First-principles data

Within hybrid DFT (HSE06), Sr₂Ta₂O₇ (Cmcm, No. 63) is found to have a theoretical minimum direct energy gap of 4.46 eV and a theoretical band gap with SOC of 4.43 eV. Experiment gives Sr2Ta2O7 (Cmcm) a band gap of 4.6 eV (powder) and a band gap of 4.6 eV.

Within r²SCAN+rVV10, beta-TaON (P21/c) is found to have a theoretical minimum direct energy gap of 2.55 eV. In the lab, TaON (P21/c) shows a smallest direct gap of 2.67 eV (powder, optical).

Within hybrid DFT (HSE06), TiO(SO₄) (C2/c, No. 15) is found to have a theoretical minimum direct energy gap of 4.33 eV.

Within hybrid DFT (HSE06), AgZnGaTe3 (Cm) is found to have a theoretical minimum direct energy gap of 0.93 eV.

Within hybrid DFT (HSE06), orthorhombic LaScO₃ is found to have a theoretical minimum direct energy gap of 5.85 eV and a theoretical band gap with SOC of 5.82 eV. Measurements on it find a band gap of 6.0 eV (onset of optical conductivity).

olivine-type Ca₂GeS₄ was studied in hybrid DFT (HSE06), where its theoretical minimum direct energy gap equals 3.73 eV.

Sr₃AlSb₃ (Cmce, No. 64) was studied in hybrid DFT (HSE06), where its theoretical minimum direct energy gap equals 1.03 eV. Experimentally, Sr3AlSb3 (Cmce) has a band gap of 0.7 eV.

ZnBe₂Se₃ (Cc, No. 9) was studied in hybrid DFT (HSE06), where its theoretical minimum direct energy gap equals 3.82 eV, its mass density equals 4.69 g/cc and its decomposition energy (negative if stable) equals 18 meV per atom.

Within hybrid DFT (HSE06), Zn₂GeSe₄ (I-42m, No. 121) is found to have a theoretical minimum direct energy gap of 2.53 eV.

Within hybrid DFT (HSE06), defect chalcopyrite MnGa₂S₄ is found to have a theoretical minimum direct energy gap of 3.52 eV and a theoretical band gap with SOC of 3.51 eV. Experiment gives MnGa2S4 (I-4) a band gap of 3.75 eV (single crystal, along c, spectroscopic ellipsometry) and a band gap of 3.47 eV (single crystal, in the basal plane, spectroscopic ellipsometry).

wulfenite (PbMoO4) (I41/a) was studied in hybrid DFT (HSE06), where its theoretical minimum direct energy gap equals 3.88 eV and its theoretical band gap with SOC equals 3.59 eV.

Within DFT (r2SCAN), Cu₃PSe₂S₂ (Pmn2₁, No. 31) is found to have a theoretical minimum direct energy gap of 0.81 eV.

tetragonal SrHfO₃ was studied in hybrid DFT (HSE06), where its theoretical minimum direct energy gap equals 5.78 eV and its theoretical band gap with SOC equals 5.64 eV. Experiment gives SrHfO3 (Pnma) a band gap of 6.1 eV (film, spectroscopic ellipsometry). Experiment gives SrHfO3 (cubic perovskite, Pm-3m) a band gap of 6.1 eV.

MgCdBr4 (R-3m) was studied in hybrid DFT (HSE06), where its theoretical minimum direct energy gap equals 4.51 eV.

Ti3SnO8 (P2) was studied in hybrid DFT (HSE06), where its theoretical minimum direct energy gap equals 4.20 eV.

Within hybrid DFT (HSE06), Na₂ReBr₆ (P2₁/c, No. 14) is found to have a theoretical minimum direct energy gap of 2.76 eV and a theoretical band gap with SOC of 2.54 eV.

Within hybrid DFT (HSE06), In3AsS3 (R3m) is found to have a theoretical minimum direct energy gap of 1.73 eV.

Within DFT (r2SCAN), AcBN₂ (P-1, No. 2) is found to have a theoretical minimum direct energy gap of 2.56 eV.

Within hybrid DFT (HSE06), Zn₂GaO₂N (P6₃mc, No. 186) is found to have a theoretical minimum direct energy gap of 2.46 eV, a theoretical band gap with SOC of 2.45 eV, a mass density of 5.82 g/cc and a decomposition energy (negative if stable) of 4 meV per atom.

LaZrSbO6 (P312) was studied in hybrid DFT (HSE06), where its theoretical minimum direct energy gap equals 5.08 eV and its theoretical band gap with SOC equals 5.07 eV.

CaAlSiH (P3m1, No. 156) was studied in hybrid DFT (HSE06), where its theoretical minimum direct energy gap equals 1.69 eV.

Within hybrid DFT (HSE06), tetragonal Ru2Si3 (P-4c2) is found to have a theoretical minimum direct energy gap of 0.87 eV. Experiment gives Ru2Si3 (P-4c2) a band gap of 0.44 eV (tetragonal (high-temperature), high-temperature phase, from resistivity, resistivity vs temperature).

Na₂AgSb (Cmcm, No. 63) was studied in hybrid DFT (HSE06), where its theoretical minimum direct energy gap equals 1.15 eV.

chalcopyrite CuBSe₂ was studied in r²SCAN+rVV10, where its theoretical minimum direct energy gap equals 1.65 eV.

Within hybrid DFT (HSE06), Sr₂Hf₇O₁₆ (R-3, No. 148) is found to have a theoretical minimum direct energy gap of 6.36 eV, a mass density of 8.92 g/cc and a decomposition energy (negative if stable) of -1 meV per atom.

Within hybrid DFT (HSE06), Cd3TeS2 (Fdd2) is found to have a theoretical minimum direct energy gap of 1.67 eV.

Gd₃ScO₆ (Ia-3, No. 206) was studied in hybrid DFT (HSE06), where its theoretical minimum direct energy gap equals 4.92 eV.

Within DFT (r2SCAN), Na₂SrCl₄ (Cmcm, No. 63) is found to have a theoretical minimum direct energy gap of 5.77 eV.

Within B3LYP, PoO2 (Fm-3m) is found to have a theoretical minimum direct energy gap of 4.42 eV, a theoretical band gap with SOC of 2.32 eV, a mass density of 9.69 g/cc and a decomposition energy (negative if stable) of 119 meV per atom. As measured, it has a density of 8.9 g/cm³ (cubic, 298 K).

Lu6TeO12 (R-3) was studied in hybrid DFT (HSE06), where its theoretical minimum direct energy gap equals 4.63 eV.

Within hybrid DFT (HSE06), BaS3 (P-421m) is found to have a theoretical minimum direct energy gap of 2.48 eV. Measurements on BaS3 (P-421m) find an optical gap of 2.6 eV (give or take 0.1, at room temperature, from a Tauc plot of transmittance, on a polycrystalline film).

La3BiO6 (Cmcm) was studied in hybrid DFT (HSE06), where its theoretical minimum direct energy gap equals 4.49 eV.